First-principles data

| Formula | Symmetry | Case | Functional | Result | experiment |
|---|---|---|---|---|---|
| fluorapatite (calcium fluoride phosphate) | - | - | rev-vdW-DF2 | volume 12.5 Å³ per atom | volume 12.47 Å³/atom (diffraction) |
| trigonal tellurium | No. 152 | geometry optimized at the r²SCAN+rVV10 level | CAM-B3LYP | computed least direct gap 2.90 eV | band gap 0.33 eV (0 K) |